DFT results

Task: estimate the PET-OMat-S (machine-learned potential) result for Co2SeS (P-6m2).
Answer: volume 13.7 Å³/atom

Q: What does PET-OMat-S (machine-learned potential) give for hexagonal intermetallic MoFeSn (#194) (-3% biaxial strain in the (0001) plane)?
A: The volume is 15.2 Å³/atom.

Q: What does PBEsol give for trigonal Al2 C1 N1 Zr4 (#164)?
A: The volume is 16.6 Å³/atom.

Task: estimate the PBEsol result for hexagonal Cl1 F1 Pb1 (#194) (+1% uniaxial strain along [0001]).
Answer: volume 20.5 Å³/atom
In the lab, unstrained Cl1 F1 Pb1 (P4/nmm) shows a volume of 20.32 Å³/atom (diffraction).